First-principles data

Compound & Space group & Case & experiment & Theory & Remark & Result \\
\hline
Ba2OS & P3m1 & - & - & LDA & - & theoretical E_g (direct) 2.488 eV \\
HfZrN2O & Cm & - & - & r2SCAN & doubtful: it includes the strain energy of another functional's geometry & ΔE_f -2.43 eV per atom \\
CoNiSi4 & P4/mmm & (101) surface, 9.2 Å film & - & PBE & - & work function φ 4.92 eV \\
SnO & No. 31 & 2D sheet, 2 monolayers & - & GLLB-SC & - & conduction-band effective mass 0.46 m_e \\
In & No. 229 & - & In (I4/mmm): volume 26.02 Å³/atom (diffraction) & LDA & - & volume 24.9 Å3/atom \\
AgInTe2 chalcopyrite & - & - & band gap 1.0 eV & HSE06@PBE & - & theoretical bandgap energy 0.88 eV \\
Ba2SeSO6 & Pm & - & - & MACE-MPA-0+D3(BJ) (machine-learned potential) & - & polycrystalline transverse sound velocity 2.326 km/s; Debye temperature (elastic) 299.0 K \\
GeSiO4 (110) surface & No. 20 & 15.2 Å thick film & - & RPBE & - & ionisation energy 7.85 eV \\
GeBiSb3Se7 & No. 156 & neutral Se_Sb (site 3 of 3), supercell of 36 atoms & - & LDA & doubtful & net magnetic moment of the simulation cell (spin only) 0.001 μB; maximum site-projected spin moment 0.000 μB \\
CoAgAl2 & P4/mmm & (110) surface, 8.1 Å film & - & r2SCAN & - & total magnetic moment per atom 0.20 Bohr magnetons per atom \\
BiTaO4 (110) surface & No. 141 & 7.9 Å thick film & - & SevenNet-0 (machine-learned potential) & - & γ_surf 0.61 J/m² \\
HfTiO4 & No. 88 & - & HfTiO4 (orthorhombic, Pbcn): optical gap 3.42 eV (film, annealed, indirect allowed transition, XPS Hf:Ti 0.38:0.62, optical absorption) & PBE0 & - & theoretical bandgap energy 5.57 eV \\
CoAg2Sn2 & No. 187 & - & - & PBEsol & - & ΔE_f -0.03 eV per atom \\
InGaAl2O6 & No. 8 & - & - & SevenNet-0+D3(BJ) (machine-learned potential) & doubtful: the cell and its end members may not have kept one structure & alloy formation enthalpy from the Cm parent compounds GaAlO3 and InAlO3 -27.07 meV atom⁻¹ \\
TaNbN2 & No. 187 & - & - & PET-OMat-S (machine-learned potential) & without LO-TO splitting & highest Γ-point phonon frequency 635 cm-1 \\
InGaO3 & R3c & P substituting for In, 1 in 8 & - & LDA & - & ΔE_sub 2.22 eV \\
TiNbC2 & No. 166 & neutral v_C, supercell of 28 atoms & - & PBEsol & - & mean outward displacement of first-shell atoms from the defect site 0.089 Å; maximum displacement of a host atom from its unrelaxed position 0.102 Å \\
I-Cu2WS4 & I-42m & sheet, 3 layers & - & PBE+D3(BJ) & - & cleaving energy 0.44 J/m² \\
SrCaAsBr & No. 123 & - & - & PBEsol & doubtful & Voigt–Reuss–Hill shear modulus 23.41 GPa; VRH-averaged elastic modulus E 58.92 GPa; elastic stiffness coefficient c11 67.79 GPa; elastic stiffness coefficient c12 38.09 GPa; elastic stiffness coefficient c13 10.05 GPa; elastic stiffness coefficient c33 115.4 GPa \\
BaSiN2 & P21/c & S substituting for N (4-fold site), 1 in 16 & - & RPBE & - & net magnetic moment of the simulation cell (spin only) 1 μB; maximum site-projected spin moment 0.165 μB \\
SnHfO4 (110) surface & No. 109 & 7.3 Å thick film & - & LDA & doubtful: it includes the strain energy of another functional's geometry & γ_surf 1.62 J/m² \\
Si8C5Ge3 & No. 81 & B_C (site 4 of 4), sublattice concentration 1/10 & - & MACE-MPA-0 (machine-learned potential) & - & ΔE_sub -0.13 eV \\
NiIrSi2 & No. 31 & - & - & r2SCAN & - & volume 13.3 Å3/atom \\
InGaS2 & No. 186 & neutral Ga_In, biaxially strained by +1.5% in the (0001) plane, supercell of 32 atoms, pure-element chemical potentials & - & MACE-MPA-0+D3(BJ) (machine-learned potential) & - & formation enthalpy -0.26 eV \\
Al4GeO8 (001) surface & No. 12 & 15.1 Å thick film & - & PBE & doubtful: it includes the strain energy of another functional's geometry & γ_surf 1.69 J/m² \\
FeIn2O4 & No. 227 & - & - & LDA & doubtful & near-Fermi-level density of states (DOS, window half-width ≈ 0.4 eV) 0.455 states/eV per atom; spin polarization around the Fermi energy -94.31 % \\
Hf3ZrMoWN6 & No. 146 & neutral v_Zr, 48-atom supercell, elemental reference states & - & PBEsol & doubtful: the cell's symmetry or starting geometry may have kept it from a lower structure & formation enthalpy 2.43 eV \\
Ta3CN2 (010) surface & No. 38 & 18.3 Å thick film & - & PBE & - & work function φ 4.49 eV \\
TaWS2Se2 & No. 156 & neutral v_W, supercell of 24 atoms & - & rev-vdW-DF2 & - & near-Fermi-level density of states (DOS, window half-width ≈ 0.4 eV) 0.649 states/eV per atom \\
α-quartz SiO2 & P3221 & (0001) surface, 5.5 Å film & SiO2 (amorphous): ionisation energy 9.4 eV & HSE06@PBE & - & ionisation energy 9.63 eV \\
WZ AlAs (11-20) surface & - & 4.0 Å thick film & bulk AlAs (phase not stated): smallest direct gap 3.05 eV (4 K) & PBE & - & theoretical E_g (direct) 2.119 eV \\
half-Heusler ScNiSb & No. 216 & neutral Sc_i, supercell of 24 atoms & - & PBEsol & doubtful: the moment doesn't fit the electron count, so bands are partly filled on this k-mesh & net magnetic moment of the simulation cell (spin only) 0.776 μB; maximum site-projected spin moment 0.137 μB \\